Simulation summary

With PBEsol, we obtain for Si$_\text{Ge}^{0}$ (site 7 of 9) in Ge$_{9}$Si$_{5}$ (Cm) (42-atom supercell, Ge-rich conditions) an E$_{f}$ of 0.0 eV. With PBEsol, we obtain for a (001) slab of MoCo$_{2}$B$_{4}$ (approximately 12 Å thick, with Mn on the outermost Co sites) a total magnetic moment per atom of 0.1 μB per atom. Calculations on FeIrCo$_{12}$ (R$\bar{3}$) with LDA (remark: doubtful: it includes the strain energy of another functional's geometry) yield an E$_{form}$ of 0.0 eV atom⁻¹. Calculations on Hf$_{2}$ZrSe$_{3}$Te$_{3}$ (Cm) with PBE+D3(BJ) yield a cell parameter a of 19.78 Å, a lattice parameter b of 3.797 Å, a length of lattice vector c of 6.406 Å, a D$_{calc}$ of 7.371 g/cm3, a nearest-neighbor distance averaged over all atoms of 2.731 Å and a conventional-cell β of 90.99 °. Calculations on MgNi2O4 (I41/a) with SevenNet-0 (machine-learned potential) yield a volume of 10 Å^3/atom. With PBEsol, we obtain for the (10-10) surface of WTiC2 (R-3m) (3.5 Å film) (remark: doubtful: it includes the strain energy of another functional's geometry) a surface energy σ of 3.1 J/m2. With LDA, we obtain for the NiAs-type NiSb (11$\bar{2}$0) surface (3.9 Å thin film) a density of states within about 0.4 eV of the Fermi energy of 0.539 states/eV per atom. Calculations on an ultrathin sheet of HfSTe (P3m1) (1 layer thick) with LDA yield a density of states within about 0.2 eV of the Fermi energy of 0.245 states/eV per atom. Calculations on the B1 RbF (001) surface (11.5 Å thin film) with PBEsol yield a surface energy σ of 0.2 J/m2. With revTPSS, we obtain for ZrTiNb2B8 (Cmmm) (remark: doubtful: it includes the strain energy of another functional's geometry) an E$_{form}$ of -0.9 eV atom⁻¹. With PBEsol, we obtain for Zr$_{3}$CN$_{2}$ (P$\bar{3}$m1) a cell parameter a of 3.252 Å and a length of lattice vector c of 7.937 Å. With PET-OMat-S (machine-learned potential), we obtain for Ga$_\text{P}^{0}$ (site 2 of 3) in Ga$_{6}$P$_{3}$As$_{2}$Sb (P3m1) (relative to the pure elements, supercell of 36 atoms) an E$_{f}$ of 1.8 eV. Calculations on Sb$_\text{Sn}$ in SnGe (R$\bar{3}$m) (1 in every 14 substituted) with LDA yield a density of states within about 0.4 eV of the Fermi energy of 0.196 states/eV per atom. Calculations on a neutral F interstitial in GeSi3O8 (C2) (24-atom cell) with PBE+D3 yield a total spin moment m$_{s}$ of the cell of 1 μB and a largest local magnetic moment (spin contribution) of 0.210 μB. With revTPSS, we obtain for PbBr$_{2}$ (P4$_{2}$/mnm) (remark: doubtful: it includes the strain energy of another functional's geometry) an E$_{form}$ of -1.0 eV atom⁻¹. In the lab, PbBr2 (Pnma) shows a formation enthalpy of -278.7 kJ/mol (standard enthalpy quoted from a thermochemical table). With r2SCAN, we obtain for a (100) slab of WO$_{2}$ (approximately 10 Å thick, with S on the outermost O sites) a density of states within about 0.2 eV of the Fermi energy of 0.368 states/eV per atom. With PBEsol, we obtain for the Rb$_{2}$OsBr$_{6}$ (111) surface (Fm$\bar{3}$m) (17.9 Å thin film) a nearest-neighbor distance averaged over all atoms of 2.725 Å, a slab thickness between the outermost nuclei of 14.80 Å and a separation of the closest pair of atoms of 2.475 Å. With PBE+D3(BJ), we obtain for La$_{2}$C$_{2}$IBr (Cm) an E$_{form}$ of -1.2 eV atom⁻¹. Calculations on the (110) surface of anatase TiO2 (I41/amd) (6.7 Å film) with RPBE (remark: doubtful: it includes the strain energy of another functional's geometry) yield a surface energy σ of 1.0 J/m2. In the lab, TiO2 (anatase, I41/amd) shows a mean surface energy of 0.74 J/m² (anhydrous surface). With PBEsol, we obtain for the GeSiO$_{4}$ (110) surface (I4$_{1}$md) (4.3 Å thin film) a nearest-neighbor distance averaged over all atoms of 1.743 Å, a slab thickness between the outermost nuclei of 4.014 Å and a separation of the closest pair of atoms of 1.706 Å. With AM05, we obtain for V$_\text{S}^{0}$ (next to 2 Hf and 1 Ta) in HfZrTa$_{2}$S$_{8}$ (P2/m) (24-atom supercell) a density of states within about 0.4 eV of the Fermi energy of 0.469 states/eV per atom. With PBE, we obtain for Ti$_{4}$PtAl$_{7}$ (Pmmm) a density of states within about 0.4 eV of the Fermi energy of 0.574 states/eV per atom. Calculations on the BaSbBr (010) surface (Fdd2) (5.1 Å thin film) with PBEsol yield a surface energy σ of 0.3 J/m2. Calculations on FeCo$_{2}$Ni (P4/mmm) with vdW-DF-cx yield a total magnetic moment per atom of 1.6 μB per atom. Calculations on a (001) slab of wulfenite (PbMoO$_{4}$) (12.0 Å thin film) with WC yield a calculated band gap E$_{g}$ of 2.7 eV. Calculations on a neutral Pd-on-P antisite in Pd5InP (P4/mmm) (28-atom cell, from the pure elements) with WC (remark: doubtful: it includes the strain energy of another functional's geometry) yield an E$_{f}$ of 3.9 eV. With PBE+D3(BJ), we obtain for As substituting for S (next to 3 W) in TaWS2Se2 (P3m1) (1 in 8) a substitution energy E$_{sub}$ of 2.0 eV. With PBEsol, we obtain for V$_\text{Zn}^{0}$ (site 2 of 4) in CdZn$_{4}$O$_{5}$ (Cm) (relative to the pure elements, supercell of 30 atoms) an E$_{f}$ of 5.5 eV. Calculations on InTiF$_{4}$ (P$\bar{4}$3m) with SevenNet-0 (machine-learned potential) yield a c$_{11}$ of 14.83 GPa, a c$_{12}$ of 17.51 GPa and a c$_{44}$ of -13.83 GPa. Calculations on a (001) slab of ZrSiO$_{4}$ (approximately 13 Å thick, with Se on the outermost O sites) with PBEsol yield an electron affinity of 4.4 eV. Calculations on an ultrathin sheet of NbSnS$_{4}$ (P2/m) (1 layer thick) with rev-vdW-DF2 yield an E$_{form}$ of -0.7 eV atom⁻¹. With MACE-MPA-0 (machine-learned potential), we obtain for VCr (Pm$\bar{3}$m) a volume of 12 Å^3/atom.